[BLYP] B1 magnesium sulfide: V/N = 19 A^3/atom; vs experiment: volume 17.61 Å³/atom (diffraction)
[DFT-LDA] chalcopyrite magnesium silicon nitride: formation energy per atom = -1.5 eV/atom
[DFT (PBE)] orthorhombic WMoSi4 (Cmmm), (100) surface, 11.4 Å slab: work function φ = 4.2 eV
[r2SCAN meta-GGA] hexagonal AlCu (P63/mmc), Au_Cu center, doped with 12.5% gold: unit cell dimension a = 2.772 Å, c = 8.205 Å, mean dopant–neighbour distance over the 12 closest atoms = 2.712 Å, volume change per atom = 3.366 %
[PBE+D2] trigonal TiSnS3Se (P3m1): computed gap between the highest occupied and lowest unoccupied levels = 0.000 eV
[DFT (PBEsol)] monoclinic Li2AlGaO4 (Pc): formation energy per atom = -2.4 eV/atom
[DFT (PBE)] HfTiGe2 (Amm2), (010) surface, 7.7 Å film: surface energy per unit area = 1.6 J/m^2
[PBE+D3(BJ)] Mg2CdZnO4 (R3m), (11-20) surface, 7.8 Å film: conduction band minimum below the vacuum level = 4.3 eV